{"compound": "Ge1 N8 Si3 Sn2", "space_group": "#6", "system": "V_N^× center (site 3 of 8), supercell size: 28 atoms", "method": "PBEsol", "remark": "doubtful", "net spin magnetisation per cell [μ_B]": 0.500, "maximum atom-resolved spin moment [μ_B]": 0.047}
{"compound": "Cu1 I1 In1 P1", "space_group": "#24", "method": "PBE", "length of lattice vector a [Å]": 5.873, "lattice parameter b [Å]": 6.116, "cell parameter along the c axis [Å]": 12.52}
{"compound": "Bi5 Sb1 Te9", "space_group": "#8", "system": "nanosheet, thickness of 2 layers", "method": "r²SCAN+D3(BJ)", "remark": "doubtful", "electron affinity [eV]": 4.3}
{"compound": "MnFe6Co intermetallic", "space_group": "#38", "system": "V_Fe^× center (site 1 of 4), supercell size: 32 atoms", "method": "PBEsol", "density of states N(E) averaged over approximately EF ± 0.4 eV [states/eV per atom]": 1.060, "DOS spin polarization near EF [%]": 31.11, "net spin magnetisation per cell [μ_B]": 62.51, "maximum atom-resolved spin moment [μ_B]": 2.471}
{"compound": "In2GaPAs2", "space_group": "Imm2", "system": "(100) surface, 4.2 Å film", "method": "PBE", "electron affinity [eV]": 3.6}
{"compound": "Mo2Pt3Pd intermetallic", "space_group": "#25", "system": "(110) facet, film thickness 4.5 Å", "method": "PBEsol", "mean nearest-neighbour distance [Å]": 2.578, "slab thickness between the outermost nuclei [Å]": 2.353, "min. internuclear distance [Å]": 2.418}
{"compound": "Pt1 S2 Se2 Sn1", "space_group": "#12", "system": "nanosheet, 1 ML", "method": "PBE+D3(BJ)", "ionization potential (IP) [eV]": 5.9}
{"compound": "GaAl3Sb4", "space_group": "P1", "system": "neutral Sb-on-Al antisite (site 3 of 3), 32-atom cell", "method": "PBE", "mean outward NN displacement Δr around the defect [Å]": 0.260, "greatest distance moved by any host atom [Å]": 0.283}
{"compound": "chalcopyrite MgSiAs2", "space_group": "I-42d", "system": "(110) surface, 6.3 Å film", "measured": "bulk MgSiAs2 (I-42d): optical gap = 1.83 eV (at an unstated temperature)", "method": "HSEsol", "calculated minimum vertical band gap [eV]": 0.968}
{"compound": "SnSSe", "space_group": "C2/m", "system": "sheet, 3 layers", "method": "PBE+D3", "calculated minimum vertical band gap [eV]": 1.006}
{"compound": "La4Pb3", "space_group": "I-43d", "measured": "formation enthalpy = -489 kJ/mol (give or take 0.022, at 300 K, by direct isoperibol calorimetry)", "method": "WC", "E_f [eV atom⁻¹]": -0.6}
{"compound": "C1 Hf2 N2 Ti1", "space_group": "#156", "system": "V_N^× center (next to 6 Hf), supercell size: 24 atoms", "method": "PBEsol", "density of states N(E) averaged over approximately EF ± 0.4 eV [states/eV per atom]": 0.314}
{"compound": "ordered SnS1.5Se0.5", "space_group": "#26", "system": "nanosheet, 1 ML", "method": "revTPSS", "remark": "doubtful", "ionization potential (IP) [eV]": 6.5}
{"compound": "ZnBi2Se4", "space_group": "R-3m", "method": "PET-OMAD-S+D3(BJ) (machine-learned potential)", "E_f [eV atom⁻¹]": -0.4}
{"compound": "InC", "space_group": "P63/mmc", "system": "(0001) surface, 5.0 Å film", "method": "r2SCAN", "density of states N(E) averaged over approximately EF ± 0.2 eV [states/eV per atom]": 0.631}
{"compound": "Sc2GaN3", "space_group": "P-3m1", "system": "(10-10) surface, 10.8 Å film", "method": "PBE", "electron affinity [eV]": 3.2}
{"compound": "FeSe", "space_group": "P4/nmm", "method": "revPBE", "remark": "doubtful", "density of states N(E) averaged over approximately EF ± 0.2 eV [states/eV per atom]": 0.758, "average electron speed at the Fermi level [10⁵ m/s]": 2.492}
{"compound": "In4Se3S", "space_group": "C2/m", "system": "sheet, 1 layer", "method": "PBEsol+D3", "E_f [eV atom⁻¹]": -0.5}
{"compound": "L10 NiPt", "space_group": "P4/mmm", "system": "(110) surface, 15.4 Å film", "method": "PBE", "net magnetic moment μ [μB/atom]": 0.5}
{"compound": "ordered Ta0.5Nb0.5Ru3", "space_group": "#123", "system": "Nb_Ta^× center, vs. pure elements, 32 atoms/cell", "method": "vdW-DF-cx", "remark": "doubtful: it includes the strain energy of another functional's geometry", "formation energy [eV]": 0.2}
{"compound": "YSc2Al2N5", "space_group": "C2/m", "method": "PBEsol", "Sc–neighbour distance averaged over the 6 closest atoms [Å]": 2.222, "Al–neighbour distance averaged over the 6 closest atoms [Å]": 2.146}
{"compound": "Sc2InN3 (scandium indium nitride)", "space_group": "#164", "system": "Pb_In center, biaxially strained by +3% in the (0001) plane ({111} in cubic notation), substituted fraction 1/4", "method": "revPBE", "calculated largest gap near EF [eV]": 0.648, "calculated energy gap between occupied and unoccupied states [eV]": 0.000}
{"compound": "ZnS (zinc sulfide)", "space_group": "#160", "system": "(11-20) facet, film thickness 5.8 Å", "measured": "ZnS (zincblende, F-43m): electron affinity = 3.9 eV", "method": "PBE", "electron affinity [eV]": 3.6}
{"compound": "GeSi3", "space_group": "R3m", "system": "(11-20) surface, 3.9 Å film, hydrogen-capped", "method": "PBEsol", "calculated minimum vertical band gap [eV]": 2.045}
{"compound": "BaAgCuO2", "space_group": "C2/c", "method": "MACE-MPA-0 (machine-learned potential)", "E_f [eV atom⁻¹]": -1.3}
{"compound": "Ge1 Si1 Ta1 (0001)", "space_group": "#153", "system": "film thickness 8.9 Å", "method": "PBE", "mean nearest-neighbour distance [Å]": 2.603, "slab thickness between the outermost nuclei [Å]": 7.144, "min. internuclear distance [Å]": 2.537}
{"compound": "NbSF2", "space_group": "P4/mmm", "method": "PBEsol", "density of states N(E) averaged over approximately EF ± 0.4 eV [states/eV per atom]": 0.456}
{"compound": "C1 N1 Nb1 Ti1 (110)", "space_group": "#123", "system": "film thickness 6.5 Å", "method": "PBE", "work function [eV]": 3.1}
{"compound": "Ir2PdNiGe4 (iridium palladium nickel germanide)", "space_group": "#6", "method": "MACE-MPA-0 (machine-learned potential)", "Debye temperature ΘD from the average sound velocity [K]": 299.9}
{"compound": "Mo1 S2 Se2 Ta1", "space_group": "#156", "system": "Sb_Ta center, sublattice concentration 1/4", "method": "PBE+D3(BJ)", "length of lattice vector a [Å]": 3.328, "cell parameter along the c axis [Å]": 12.40, "average distance from the dopant site to its 6 nearest neighbors [Å]": 2.680, "ΔV_atom/V_atom [%]": 2.683}
{"compound": "cubic sodium bismuthide", "system": "Sb_Bi center, sublattice concentration 1/8", "method": "PBE+D3", "substitution energy E_sub [eV]": -0.2}
{"compound": "HfTa2C3 (hafnium tantalum carbide)", "space_group": "#139", "system": "(001) facet, film thickness 20.2 Å", "method": "PBEsol", "surface energy σ [J m⁻²]": 1.9}